DFT results

Formula, Space group, System, Theory, Result, lab value
MoSi₄C₅, P3m1, uniaxially strained by +0.8% along [112̄0], PBEsol, lattice parameter along the a axis 3.094 Å; lattice parameter c 13.08 Å; density 4.088 g/cm^3; average distance from each atom to its closest neighbor 1.901 Å; shortest C–neighbor distance in the first coordination shell 1.886 Å; longest C–X distance (X = first-shell neighbor) 2.089 Å, -
CePd₂Ga₂, P4/nmm, -0.75% isotropic strain within the (110) plane, PBEsol, lattice parameter along the a axis 4.206 Å; lattice parameter c 10.38 Å; density 8.909 g/cm^3; average distance from each atom to its closest neighbor 2.615 Å; shortest Pd–neighbor distance in the first coordination shell 2.446 Å; longest Pd–X distance (X = first-shell neighbor) 2.521 Å, "unstrained CePd2Ga2 (P4/nmm): a = 4.425, c = 9.845 Å (polycrystal, 295 K, powder XRD)"
4H-zinc sulfide, -, -1.5% isotropic strain within the (0001) plane, r²SCAN, lattice parameter along the a axis 3.751 Å; lattice parameter c 12.57 Å; density 4.225 g/cm^3; average distance from each atom to its closest neighbor 2.315 Å; shortest Zn–neighbor distance in the first coordination shell 2.314 Å; longest Zn–X distance (X = first-shell neighbor) 2.328 Å, "unstrained ZnS (4H, P63mc): a = 3.82, c = 12.48 Å; unstrained ZnS (phase not stated): density = 4.08 g/cm³ (CVD material)"
ScIn₃O₆, R3, uniaxially strained by -1% along [112̄0], LDA, lattice parameter along the a axis 5.421 Å; lattice parameter c 14.41 Å; density 6.644 g/cm^3; average distance from each atom to its closest neighbor 2.081 Å; shortest O–neighbor distance in the first coordination shell 2.043 Å; longest O–X distance (X = first-shell neighbor) 2.259 Å, -
ordered Ge₁.₅Si₁.₅N₄, Pm, -, PBE, lattice parameter along the a axis 7.875 Å; cell parameter along the b axis 3.014 Å; lattice parameter c 7.881 Å; density 4.229 g/cm^3; average distance from each atom to its closest neighbor 1.772 Å; interaxial angle β in the conventional cell 119.6 °, -
Ta₃AlC₂ MAX phase, -, uniaxially strained by +1.5% along [0001], LDA, lattice parameter along the a axis 3.054 Å; lattice parameter c 19.30 Å; density 12.65 g/cm^3; average distance from each atom to its closest neighbor 2.288 Å; shortest Ta–neighbor distance in the first coordination shell 2.168 Å; longest Ta–X distance (X = first-shell neighbor) 2.200 Å, "unstrained Ta3AlC2 (P63/mmc): a = 3.1, c = 19.2 Å (293 K, diffraction), density = 12.2 g/cm³ (theoretical density from lattice parameters)"
TiSnS2Se2, C2/m, +2% uniaxial strain along [010], PBE+D3(BJ), lattice parameter along the a axis 13.06 Å; cell parameter along the b axis 3.651 Å; lattice parameter c 6.421 Å; density 4.826 g/cm^3; average distance from each atom to its closest neighbor 2.534 Å; shortest S–neighbor distance in the first coordination shell 2.466 Å, -
Fe₃Co₂, C2/m, -, PBE, lattice parameter along the a axis 8.987 Å; cell parameter along the b axis 2.830 Å; lattice parameter c 6.348 Å; density 8.257 g/cm^3; average distance from each atom to its closest neighbor 2.451 Å; interaxial angle β in the conventional cell 134.7 °, -
MgH₂MoO₅, P1̄, -, PBE, lattice parameter along the a axis 5.743 Å; cell parameter along the b axis 5.866 Å; lattice parameter c 6.999 Å; density 3.050 g/cm^3; average distance from each atom to its closest neighbor 1.542 Å; shortest Mg–neighbor distance in the first coordination shell 2.061 Å, "a = 5.662, b = 5.861, c = 6.869 Å (diffraction, on the paper's own axes)"
SrTiPt₂Ga₂, Imm2, -, PBE, lattice parameter along the a axis 3.791 Å; cell parameter along the b axis 8.602 Å; lattice parameter c 7.384 Å; density 9.173 g/cm^3; average distance from each atom to its closest neighbor 2.687 Å; shortest Sr–neighbor distance in the first coordination shell 3.143 Å, -
LiAlSn₂O₆, R3, +2.4% isotropic strain within the (0001) plane, PBEsol, lattice parameter along the a axis 5.320 Å; lattice parameter c 13.41 Å; density 5.566 g/cm^3; average distance from each atom to its closest neighbor 1.990 Å; shortest Li–neighbor distance in the first coordination shell 2.081 Å; longest Li–X distance (X = first-shell neighbor) 2.081 Å, -
FeIrP, Amm2, -, PBE, lattice parameter along the a axis 3.667 Å; cell parameter along the b axis 10.52 Å; lattice parameter c 5.985 Å; density 12.04 g/cm^3; average distance from each atom to its closest neighbor 2.258 Å; shortest Ir–neighbor distance in the first coordination shell 2.264 Å, -
CoPdSi₂, P2₁, -0.5% isotropic strain within the (001) plane, PBE, lattice parameter along the a axis 4.617 Å; cell parameter along the b axis 4.640 Å; lattice parameter c 4.685 Å; density 7.333 g/cm^3; average distance from each atom to its closest neighbor 2.399 Å; shortest Pd–neighbor distance in the first coordination shell 2.457 Å, -
Zn₃PSb, Pmm2, -, PBEsol, lattice parameter along the a axis 3.952 Å; cell parameter along the b axis 4.170 Å; lattice parameter c 6.249 Å; density 5.625 g/cm^3; average distance from each atom to its closest neighbor 2.492 Å, -
ordered RuGe₀.₂₅Si₀.₇₅, R3, -1.5% isotropic strain within the (0001) plane, r²SCAN, lattice parameter along the a axis 6.585 Å; lattice parameter c 8.373 Å; density 8.892 g/cm^3; average distance from each atom to its closest neighbor 2.385 Å; shortest Si–neighbor distance in the first coordination shell 2.371 Å; longest Si–X distance (X = first-shell neighbor) 3.005 Å, -
Zr2CN, P4/mmm, -, PBE, lattice parameter along the a axis 3.291 Å; lattice parameter c 4.651 Å; density 6.871 g/cm^3; average distance from each atom to its closest neighbor 2.325 Å, -
weberite-type Gd₃NbO₇, C222₁, -, PBE+U, lattice parameter along the a axis 7.718 Å; cell parameter along the b axis 10.72 Å; lattice parameter c 7.588 Å, -
GdFe₄Al₈, I4/mmm, -2.4% isotropic strain within the (001) plane, PBEsol, lattice parameter along the a axis 8.430 Å; lattice parameter c 5.016 Å; density 5.558 g/cm^3; average distance from each atom to its closest neighbor 2.526 Å; shortest Al–neighbor distance in the first coordination shell 2.464 Å; longest Al–X distance (X = first-shell neighbor) 3.155 Å, "unstrained GdFe4Al8 (ThMn12 type, I4/mmm): a = 8.75, c = 5.01 Å (X-ray diffraction)"
TaSnSe₄, -, "two-dimensional structure, uniaxial Δa/a0 = +1.5%, with a the shortest lattice vector", PBEsol, lattice parameter along the a axis 3.668 Å; cell parameter along the b axis 6.696 Å; average distance from each atom to its closest neighbor 2.608 Å; vertical distance between the top and bottom atoms 3.109 Å; shortest Ta–neighbor distance in the first coordination shell 2.567 Å; longest Ta–X distance (X = first-shell neighbor) 2.606 Å, -
ordered SnS₀.₁₂₅Te₀.₈₇₅, Pmmm, -, PBEsol, lattice parameter along the a axis 4.401 Å; cell parameter along the b axis 8.811 Å; lattice parameter c 12.45 Å; density 6.451 g/cm^3; average distance from each atom to its closest neighbor 3.062 Å, -
SnSi₂CGe₂, Imm2, -, PBE, lattice parameter along the a axis 3.837 Å; cell parameter along the b axis 11.31 Å; lattice parameter c 5.419 Å; density 4.693 g/cm^3; average distance from each atom to its closest neighbor 2.132 Å; shortest C–neighbor distance in the first coordination shell 1.893 Å, -
InGa2AlO6, Cm, +0.8% biaxial strain in the (001) plane, PBE, lattice parameter along the a axis 12.62 Å; cell parameter along the b axis 3.156 Å; lattice parameter c 6.035 Å; density 5.365 g/cm^3; average distance from each atom to its closest neighbor 1.901 Å; shortest Al–neighbor distance in the first coordination shell 1.843 Å, -
LaY, P6̄m2, -, PBEsol, lattice parameter along the a axis 3.611 Å; lattice parameter c 5.807 Å; density 5.769 g/cm^3; average distance from each atom to its closest neighbor 3.575 Å; shortest Y–neighbor distance in the first coordination shell 3.575 Å; longest Y–X distance (X = first-shell neighbor) 3.611 Å, -
Au6CSi2, P-62m, -, PBEsol, lattice parameter along the a axis 7.797 Å; lattice parameter c 2.778 Å; density 14.19 g/cm^3; average distance from each atom to its closest neighbor 2.462 Å; shortest C–neighbor distance in the first coordination shell 2.209 Å; longest C–X distance (X = first-shell neighbor) 2.209 Å, -
Hf₄SO₇, P1, uniaxially strained by -1% along [010], LDA, lattice parameter along the a axis 5.115 Å; cell parameter along the b axis 5.096 Å; lattice parameter c 5.342 Å; density 10.37 g/cm^3; average distance from each atom to its closest neighbor 2.082 Å; shortest Hf–neighbor distance in the first coordination shell 1.983 Å, -
Fe₂NiB, I4̄, -, PBEsol, lattice parameter along the a axis 8.402 Å; lattice parameter c 4.145 Å; density 8.226 g/cm^3; average distance from each atom to its closest neighbor 2.092 Å; shortest Ni–neighbor distance in the first coordination shell 2.063 Å; longest Ni–X distance (X = first-shell neighbor) 2.640 Å, -
Mo3VS2Te6, Pmm2, +1.5% biaxial strain in the (010) plane, rev-vdW-DF2, lattice parameter along the a axis 3.503 Å; cell parameter along the b axis 13.62 Å; lattice parameter c 6.058 Å; density 6.710 g/cm^3; average distance from each atom to its closest neighbor 2.612 Å; shortest Te–neighbor distance in the first coordination shell 2.666 Å, -
MgCdZn2O4, Amm2, -, PBEsol, lattice parameter along the a axis 3.319 Å; cell parameter along the b axis 7.854 Å; lattice parameter c 8.265 Å; density 5.110 g/cm^3; average distance from each atom to its closest neighbor 1.989 Å; shortest Cd–neighbor distance in the first coordination shell 2.122 Å, -
ordered Ge₀.₅Si₀.₅O₂, P2₁, under 4 GPa pressure, r²SCAN, lattice parameter along the a axis 4.645 Å; cell parameter along the b axis 8.003 Å; lattice parameter c 4.931 Å; density 3.370 g/cm^3; average distance from each atom to its closest neighbor 1.627 Å; shortest Si–neighbor distance in the first coordination shell 1.595 Å, -
HfZrO4, P-4m2, +1.2% biaxial strain in the (001) plane, PBE, lattice parameter along the a axis 3.655 Å; lattice parameter c 5.237 Å; density 7.920 g/cm^3; average distance from each atom to its closest neighbor 2.087 Å; shortest Zr–neighbor distance in the first coordination shell 2.090 Å; longest Zr–X distance (X = first-shell neighbor) 2.090 Å, -
Sr₂ZrCrO₆, P4/mmm, -, PBEsol, lattice parameter along the a axis 4.008 Å; lattice parameter c 7.868 Å; density 5.446 g/cm^3; average distance from each atom to its closest neighbor 2.096 Å, -
TaNb₂WO₈, Cmm2, -, PBEsol, lattice parameter along the a axis 6.944 Å; cell parameter along the b axis 6.975 Å; lattice parameter c 5.706 Å; density 8.154 g/cm^3; average distance from each atom to its closest neighbor 2.001 Å, -